First-principles data

1. tetragonal Cu$_2$InAlS$_4$ (I$\bar{4}$, tetragonal), +1% (001) biaxial strain: DFT (PBE) atomic volume 20.4 Å^3/atom
2. zinc-blende magnesium oxide: rigid-ion Morse (force field) atomic volume 12.1 Å^3/atom; vs experiment: MgO (Fm-3m): volume 9.34 Å³/atom (diffraction)
3. rhombohedral GeGaSbS$_4$ (R3m, rhombohedral): DFT-LDA atomic volume 19.7 Å^3/atom
4. TaW5N6 (C2/m): MACE-MPA-0 (machine-learned potential) atomic volume 10.1 Å^3/atom
5. rhombohedral BaAl$_2$TiO$_6$ (R32, rhombohedral): MACE-MPA-0 (machine-learned potential) atomic volume 11.2 Å^3/atom
6. β-quartz silica: r2SCAN meta-GGA atomic volume 13.6 Å^3/atom; vs experiment: volume 13.23 Å³/atom (diffraction)
7. cubic Li$_3$W$_4$O$_{12}$ (Im$\bar{3}$m, cubic): r2SCAN meta-GGA atomic volume 11.9 Å^3/atom
8. L12 Pt$_3$Zn: DFT (PBEsol) atomic volume 14.5 Å^3/atom; vs experiment: volume 14.75 Å³/atom (diffraction)
9. sinoite (disilicon dinitride oxide), +1.2% (010) biaxial strain: MACE-MPA-0 (machine-learned potential) atomic volume 12.4 Å^3/atom; vs experiment: unstrained Si2N2O (Cmc21): volume 11.82 Å³/atom (diffraction)
10. C15 TiCo2 (Fd-3m): DFT (PBEsol) atomic volume 11.7 Å^3/atom; vs experiment: volume 12.55 Å³/atom (diffraction)
11. tetragonal Mg$_2$PbP$_2$ (P$\bar{4}$m2, tetragonal): MACE-MPA-0 (machine-learned potential) atomic volume 22.1 Å^3/atom
12. rhombohedral CaMgGe$_2$Si$_2$ (R3m, rhombohedral): PET-MAD-S 1.6 (machine-learned potential) atomic volume 21.3 Å^3/atom
13. C54 titanium digermanide: optB86b-vdW atomic volume 15.8 Å^3/atom; vs experiment: volume 15.97 Å³/atom (diffraction)
14. orthorhombic barium monosilicide (Cmcm, orthorhombic), -1.5% (001) biaxial strain: DFT (PBEsol) atomic volume 29.7 Å^3/atom; vs experiment: unstrained BaSi (Cmcm): volume 30.97 Å³/atom (diffraction)
15. tetragonal Ru$_3$PtNiSi$_5$ (P4mm, tetragonal): DFT (PBE) atomic volume 12.8 Å^3/atom
16. trigonal ZrSSe (P$\bar{3}$m1, trigonal): DFT-LDA atomic volume 22.3 Å^3/atom
17. orthorhombic Si$_3$GeO$_8$ (Cmmm, orthorhombic): DFT (PBE) atomic volume 8.4 Å^3/atom
18. orthorhombic BST50 (Amm2, orthorhombic), -1.2% (001) biaxial strain: r2SCAN meta-GGA atomic volume 12.2 Å^3/atom
19. TaVO5 (Pnma): r2SCAN meta-GGA atomic volume 16.5 Å^3/atom; vs experiment: volume 16.19 Å³/atom (diffraction)
20. cubic Ni$_2$InGe (Fm$\bar{3}$m, cubic): DFT (PBEsol) atomic volume 13.8 Å^3/atom
21. tetragonal NbAu (P4/nmm, tetragonal): r2SCAN meta-GGA atomic volume 17.8 Å^3/atom
22. tetragonal FeCo$_2$Cu (P4/mmm, tetragonal): EAM (force field) atomic volume 11.4 Å^3/atom
23. CuAu-ordered InGaSb$_2$ (P$\bar{4}$m2, tetragonal): DFT (PBEsol) atomic volume 31.6 Å^3/atom
24. alpha-cristobalite-like carbon dioxide: DFT (PBEsol) atomic volume 7.6 Å^3/atom; vs experiment: CO2 (Pa-3): volume 14.82 Å³/atom (150 K, diffraction)